Simulation summary

ullmannite-type PdSbS [P213] by r2SCAN+rVV10 => average volume per atom 20.0 Å³/atom
scandium sesquitelluride [Fddd, No. 70], without spin polarization by r2SCAN+rVV10 => average volume per atom 29.7 Å³/atom [measured: Sc2Te3 (Fddd): volume = 29.41 Å³/atom (298 K, diffraction)]
smithite (AgAsS2) by r2SCAN+rVV10 => average volume per atom 20.7 Å³/atom [measured: volume = 20.81 Å³/atom (diffraction)]
orthorhombic bismuth metasilicate [Cmc21, No. 36], neutral vacant oxygen site, in the oxygen-rich limit by r2SCANh => formation enthalpy 3.82 eV
GeSiTe3 [P-1, No. 2], neutral vacant germanium site by r2SCAN+rVV10 => ΔM_tot per vacancy 0.00 μ_B
Zn5Al2S8 [C2] by r²SCAN => bulk modulus B 64 GPa
Cr2Ta2C3 [R-3m, No. 166] by r²SCAN => average volume per atom 11.2 Å³/atom
MgBa4Si2N6(010) slab [Fddd, No. 70] by r2SCAN+rVV10 => γ_surf 0.94 J/m²
Sc6MgS8(1-20) slab [P-1, No. 2] by r²SCAN => WF 3.02 eV
L12 Pt3Nd(111) slab by LDA => WF 4.37 eV
ullmannite-type IrBiSe(210) slab by r²SCAN => E_vac − E_VBM 4.66 eV
TbRhGe [Pnma], (101) surface by r²SCAN => WF 2.96 eV
InAlSe3 [P61] by r2SCAN+rVV10 => average volume per atom 26.6 Å³/atom
ZnCu2SiTeSe3 [Cm, No. 8] by r2SCAN+rVV10 => net spin moment 0.00 μB/atom
Zn5CuZr(011) slab [Pnma, No. 62] by RPBE (remark: on (011), C next to Zn, O to Zn and Zr) => final-state energy E_FS for CO2 dissociation (adjacent fragments, RPBE) -0.65 eV
Ti3ScC4(211) slab [Pm-3m, No. 221] by r²SCAN => WF 2.52 eV